YSc₂In₂N₅ (Cmmm, no. 65); SevenNet-l3i5 (machine-learned potential); polycrystalline shear modulus in the Voigt-Reuss-Hill approximation: 94.24 GPa; VRH-averaged elastic modulus E: 237.8 GPa; frequency of the highest optical mode at Γ in the computed cell: 568.4 cm^-1; energy difference ΔE with respect to the I4mm ordered configuration: 3.879 meV per atom; VRH Poisson's ratio: 0.262; aggregate compressional wave velocity VP: 6.875 km s⁻¹
L12 TiNi₃ (Pm-3m, no. 221); r²SCAN+rVV10; polycrystalline shear modulus in the Voigt-Reuss-Hill approximation: 109.7 GPa; VRH-averaged elastic modulus E: 281.8 GPa; elastic stiffness coefficient c11: 326.0 GPa; elastic stiffness coefficient c12: 164.4 GPa; elastic stiffness coefficient c44: 134.5 GPa; VRH Poisson's ratio: 0.285
body-centered tetragonal ZnO; PBE+D3(BJ); polycrystalline shear modulus in the Voigt-Reuss-Hill approximation: 31.02 GPa; VRH-averaged elastic modulus E: 86.04 GPa; energy relative to wurtzite: 33.23 meV per atom; vs lab value: ZnO (P63mc): shear modulus 45.5 GPa (298 K, isotropic average from single-crystal elastic constants), Young's modulus 123 GPa (298 K, isotropic average from single-crystal elastic constants)
HgZn₃Te₄ (P3m1, no. 156); PET-OMat-S+D3(BJ) (machine-learned potential); polycrystalline shear modulus in the Voigt-Reuss-Hill approximation: 17.93 GPa; VRH-averaged elastic modulus E: 47.52 GPa; elastic stiffness coefficient c11: 68.17 GPa; elastic stiffness coefficient c12: 35.35 GPa; elastic stiffness coefficient c13: 28.03 GPa; elastic stiffness coefficient c33: 88.94 GPa
rock-salt SnTe (Fm-3m); PET-OMAD-S (machine-learned potential); polycrystalline shear modulus in the Voigt-Reuss-Hill approximation: 21.77 GPa; VRH-averaged elastic modulus E: 55.97 GPa; elastic stiffness coefficient c11: 123.5 GPa; elastic stiffness coefficient c12: 3.61 GPa; elastic stiffness coefficient c44: 9.26 GPa; VRH Poisson's ratio: 0.286; vs lab value: shear modulus 20.8 GPa (isotropic average of measured elastic constants), Young's modulus 51.2 GPa (ultrasonic pulse echo), C11 112.5 GPa (298 K), C12 2.1 GPa (298 K), C44 9.7 GPa (single crystal), Poisson's ratio 0.3 (ultrasonic pulse echo)
BSb (P-6m2); rev-vdW-DF2; polycrystalline shear modulus in the Voigt-Reuss-Hill approximation: 28.93 GPa; VRH-averaged elastic modulus E: 72.23 GPa; elastic stiffness coefficient c11: 246.0 GPa; elastic stiffness coefficient c12: 87.02 GPa; elastic stiffness coefficient c13: 0.89 GPa; elastic stiffness coefficient c33: 21.08 GPa
fluorite-type BaBr₂ (Fm-3m, no. 225); DFT-PBE; polycrystalline shear modulus in the Voigt-Reuss-Hill approximation: 9.12 GPa; VRH-averaged elastic modulus E: 24.33 GPa; elastic stiffness coefficient c11: 43.83 GPa; elastic stiffness coefficient c12: 14.62 GPa; elastic stiffness coefficient c44: 6.59 GPa
IrNiRuSi₆ (Imm2, no. 44); PET-OMat-S (machine-learned potential); polycrystalline shear modulus in the Voigt-Reuss-Hill approximation: 39.41 GPa; VRH-averaged elastic modulus E: 109.3 GPa